Calculated properties

cobalt aluminide (CoAl) [P2₁3], biaxially strained by +4.5% in the (111) plane
functional: PET-MAD-S 1.6 (machine-learned potential)
V/N: 12.5 Å³/atom

AlB₂N₂P [Cm], biaxially strained by +0.5% in the (001) plane
functional: PBE+D3(BJ)
V/N: 11.3 Å³/atom

NaNiO2 [P63/mmc]
functional: RPBE
V/N: 12.5 Å³/atom
lab value: NaNiO2 (C2/m): volume 9.98 Å³/atom (diffraction)

TiZr₂SiO₈ [Cmmm], -2% axial strain in the [100] direction
functional: PBE
V/N: 11.0 Å³/atom